Computed values

HgIn2S4 (Fd-3m); HSEsol; calculated least direct gap: 1.81 eV [measured: smallest direct gap 1.75 eV (optical reflection)]
NaSb (P2₁/c); OFR2; calculated least direct gap: 0.78 eV [measured: band gap 0.8 eV (monoclinic, approximate)]
Zn₂CaN₂ (P3̄m1); HSEsol; calculated least direct gap: 1.98 eV [measured: band gap 1.92 eV (trigonal, isostructural to CaMg2N2, ceramic, 300 K, photoluminescence)]
Bi₃O₄Cl (C2/c); PBE+D3; calculated least direct gap: 2.39 eV
hexagonal yttrium orthoaluminate (P6₃/mmc); r2SCANh; calculated least direct gap: 5.60 eV
Pb₄V₂O₂₁Se₆ (Fdd2); PBE0; calculated least direct gap: 4.55 eV
BaNaP₃O₉ (P2₁2₁2₁), single point on the r2SCAN geometry; r2SCANh; calculated least direct gap: 7.23 eV
Pb₂RbCl₅ (P2₁/c); HSE06; calculated least direct gap: 4.76 eV [measured: band gap 4.83 eV (monoclinic)]
Ga4SnSe7 (Pc); PBE0; calculated least direct gap: 3.29 eV [measured: band gap 2.55 eV (monoclinic, single crystal)]
terbium iron garnet (Ia3̄d); r2SCAN0 (remark: 4f levels left out); calculated least direct gap: 4.61 eV
ZnHoCsTe₃ (Cmcm); BLYP (remark: 4f levels left out); calculated least direct gap: 1.45 eV [measured: band gap 2.12 eV (orthorhombic, approximate)]
neodymium vanadate (I4₁/amd); r2SCAN0 (remark: 4f levels left out); calculated least direct gap: 5.71 eV [measured: band gap 3.72 eV (optical absorption)]
CrCl2 (Pnnm); LDA; calculated least direct gap: 0.36 eV
KBOC (R3m), single point on the r2SCAN geometry; HSE06 with spin-orbit coupling; calculated least direct gap: 6.91 eV
BaCoF4 (Cmc21); PBE0; calculated least direct gap: 5.97 eV
aluminum arsenide; RPBE; calculated least direct gap: 1.73 eV [measured: smallest direct gap 3.13 eV (Γ point)]
Ba₆Al₄B₁₄O₃₃ (P1̄); r2SCAN+D3; calculated least direct gap: 5.21 eV
potassium metavanadate (Pbcm); PBE+D3; calculated least direct gap: 3.05 eV [measured: band gap 3.1 eV (powder, 295 K, diffuse reflectance)]
ZnLi₂Ge (F4̄3m), single point on the r2SCAN geometry; HSE06 with spin-orbit coupling; calculated least direct gap: 1.24 eV
mullite-type Fe₄Bi₂O₉; HSEsol; calculated least direct gap: 3.50 eV [measured: Fe4Bi2O9 (Pbam): smallest direct gap 2.8 eV (film, optical)]
α-sodium thioantimonate; revPBE+D3; calculated least direct gap: 1.88 eV
CsYZnSe3 (Cmcm), on the r2SCAN+rVV10 structure; G0W0@r2SCAN; calculated least direct gap: 3.82 eV [measured: band gap 2.29 eV ((001) face, optical)]
Ta₂K₃AsSe₁₁ (Cc); PBE; calculated least direct gap: 1.26 eV
tetragonal PbTiO3 (P4mm), on the r2SCAN structure; HSE06 with spin-orbit coupling; calculated least direct gap: 3.71 eV